When Pt4Ru (I4/m) is calculated with r2SCAN, the minimum optical phonon frequency ω_min at the Γ point (imaginary modes negative) is 109.6 1/cm.
We ran PBEsol on tetragonal silicon disulfide (+2.25% shear strain between [110] and [001]) (remark: without LO-TO splitting) and found that its maximum zone-center phonon frequency (no LO-TO splitting) is 541 1/cm. In experiments on unstrained SiS2 (bulk chain structure of edge-sharing tetrahedra, Ibam), the highest zone-centre phonon is 630 cm⁻¹ (Raman).